orthorhombic FHMgO in Pnma was studied in PBE, where its formation energy equals -2.41 eV per atom.
TiNi2Be3 in P6/mmm was studied in r2SCAN, where its G-modulus equals 98 GPa and its elastic modulus equals 246 GPa.
Within r2SCAN, monoclinic Cr3La5O18Tc3 in Cm is found to have a largest site-resolved magnetic moment of 2.27 μ_B, a μ_0M_s of 0.00 T and an energy by which FM order is favored over the best competing order of -150 meV per magnetic atom.
tetragonal ILiSnTe in P4/mmm was studied in HSE06, where its theoretical bandgap energy equals 0.45 eV.
Within r2SCAN, tetragonal CrCsLiO4 in I-4 is found to have a volume per atom of 18.4 Å³ per atom.
Within r2SCAN, triclinic KMg(CO3)(HCO3) in P1 is found to have a ρ of 2.27 g/cc, an E_compound − E_competing phases of 73 meV per atom and an energy of cohesion of 5.20 eV per atom.
cubic F6HfMn in Fm-3m was studied in r²SCAN+U+rVV10, where its volume per atom equals 17.2 Å³ per atom.
Within r2SCAN, monoclinic B3CN2Na in Pm (spin polarization neglected) is found to have a bulk modulus of 105 GPa.
Within r2SCAN, trigonal Be4TiV in P-3m1 is found to have a ρ of 3.59 g/cc, an E_compound − E_competing phases of 7 meV per atom, an energy of cohesion of 4.33 eV per atom and an electronic DOS g(EF) of 0.45 per eV per atom.
When OSn (P4/nmm) is measured, the density is 6.25 g/cm³ (tetragonal, PbO (red) type). litharge-type OSn was studied in PBE, where its ρ equals 5.89 g/cc.
Within r2SCAN, monoclinic BH7NNa in Cc is found to have a volume per atom of 10.1 Å³ per atom.
trigonal Cs2IrO6Sn in P-3m1 was studied in r2SCAN, where its theoretical bandgap energy equals 0.00 eV.
Within r2SCAN, BaCrO3 in R-3m is found to have a magnetic moment per atom of 0.00 μ_B/atom.
tetragonal Fe3Zn in P4/mmm was studied in r2SCAN, where its formation energy equals 0.01 eV per atom.
Within r²SCAN+U, monoclinic CaFeO5V in C2/c is found to have a formation energy of -2.51 eV per atom.
Within an optimally tuned hybrid with spin-orbit coupling, monoclinic AuFHg2Te2 in P21 is found to have a theoretical bandgap energy of 2.14 eV.
Within HSE06, double perovskite Ba2LuO6Ru is found to have a ρ of 7.61 g/cc.
cubic BiLi2Y in Fm-3m was studied in r2SCAN, where its volume per atom equals 21.4 Å³ per atom.
tetragonal Bi2LaLi in P4/nmm was studied in r2SCAN, where its formation energy equals -0.90 eV per atom.
Within r2SCAN, orthorhombic LaO6Ta3 in Immm is found to have a magnetic moment per atom of 0.00 μ_B/atom.
Within r2SCAN, cubic F6MoNa in Fm-3m is found to have a largest site-resolved magnetic moment of 0.52 μ_B, a μ_0M_s of 0.08 T and an energy by which FM order is favored over the best competing order of 0.0 meV per magnetic atom.
orthorhombic Bi2O6W in Aea2 was studied in HSE06, where its theoretical bandgap energy equals 3.31 eV.
Within r2SCAN, orthorhombic Ca2GaLi in Amm2 is found to have a volume per atom of 27.9 Å³ per atom.
SrSnO3 in R-3 was studied in r²SCANh, where its formation energy equals -2.41 eV per atom.
Within HSE06, on the structure from r²SCAN, of the electrons alone, cubic AgF6KPd in F-43m is found to have a n (HSE06) of 1.605 and a Δn (HSE06) of 0.000.
When Ag2S (P21/c) is measured, the formation enthalpy is -32 kJ/mol, or -0.11 eV/atom (298 K, thermochemical tables). Within r²SCANh, orthorhombic Ag2S in Cmcm is found to have a formation energy of -0.16 eV per atom.
Experiment gives Cs2Mn3Te4 (Ibam) a volume of 35.18 Å³/atom (108 K, diffraction). Cs2Mn3Te4 in Ibam (compare: mixture) was studied in RPBE, where its RPBE equilibrium volume equals 38.66 Å³ per atom, its E_form (GGA-RPBE) equals -0.675 eV per atom and its largest atomic magnetic moment calculated with the RPBE functional equals 4.22 μ_B.
Within r2SCAN, orthorhombic Fe2N4NaP in Pmn21 is found to have a magnetic moment per atom of 0.00 μ_B/atom.
cubic NPt2Zr4 in Fd-3m was studied in r2SCAN, where its formation energy equals -1.31 eV per atom.
Within r²SCAN+rVV10, orthorhombic Ta5Te2W in Pmma is found to have a ρ of 13.75 g/cc, an E_compound − E_competing phases of 45 meV per atom, an energy of cohesion of 7.06 eV per atom and an electronic DOS g(EF) of 0.50 per eV per atom.
In the lab, Li2CO3 (C2/c) shows a volume of 9.73 Å³/atom (diffraction). Within HSE06, Li2CO3 in Cm is found to have a volume per atom of 9.4 Å³ per atom.
Within r2SCAN, hexagonal BaPd2Zn3 in P6/mmm is found to have a ρ of 7.74 g/cc, an energy of cohesion of 2.93 eV per atom and an electronic DOS g(EF) of 0.50 per eV per atom.